[HSE06+D3] GeH3Cl (chlorogermane) (Cmc2_1), at 4 GPa: theoretical energy band gap = 5.9 eV
[HSEsol+SOC] SrNiIn (Pnma): theoretical energy band gap = 0.0 eV
[r2SCAN] ordered Mg0.5Zn0.5GaAlO4 (Imm2), -0.5% biaxial strain in the (001) plane: theoretical energy band gap = 4.3 eV
[LAK] ordered Mg0.2Zn0.8O (Immm): theoretical energy band gap = 2.2 eV [lab value: Mg0.2Zn0.8O (wurtzite, P63mc): band gap 3.58 eV (film, 300 K, UV-Vis transmittance and reflectance)]